Calculated properties

[SevenNet-0+D3(BJ) (machine-learned potential)] Ga2SSeTe (space group Cm): average volume per atom = 24.8 A^3/atom
[BLYP] Fe13Ge3 (space group Pm-3m): density of electronic states g(E) within roughly 0.4 eV on either side of the Fermi level = 0.879 states/eV per atom, spin polarisation in the vicinity of the Fermi level = -30.70 %, maximum spin magnetic moment on a single atom = 2.568 μ_B
[r²SCAN] Ni3Cu5In4 (space group P-3m1): unit cell dimension a = 4.305 Å, c-axis lattice parameter = 10.62 Å, mass density = 9.285 g/cm³, mean nearest-neighbour (NN) spacing = 2.587 Å, closest atom–atom distance = 2.559 Å
[r²SCAN] Sc3N2 (space group P-3m1), C_N, 1-in-14 replacement: density of electronic states g(E) within roughly 0.4 eV on either side of the Fermi level = 0.339 states/eV per atom
[HSE06] Ca2V2O7(110) surface (space group C2/m), thickness t = 11.2 Å: computed smallest valence-to-conduction band gap at the same k-point = 5.001 eV; vs experiment: bulk Ca2V2O7 (P-1): band gap = 2.67 eV (powder, UV-visible absorption edge)
[r²SCAN] MgSc4PtCu2 (space group R-3m): unit cell dimension a = 4.695 Å, c-axis lattice parameter = 23.29 Å
[HISS] HfZrMoIr (space group F-43m), neutral Mo_Hf, simulation box of 32 atoms: density of electronic states g(E) within roughly 0.4 eV on either side of the Fermi level = 0.471 states/eV per atom
[HSE06] MnFeAs(10-10) surface (space group P-62m), thickness t = 16.1 Å: density of electronic states g(E) within roughly 0.2 eV on either side of the Fermi level = 0.314 states/eV per atom, spin polarisation in the vicinity of the Fermi level = 5.46 %, maximum spin magnetic moment on a single atom = 4.000 μ_B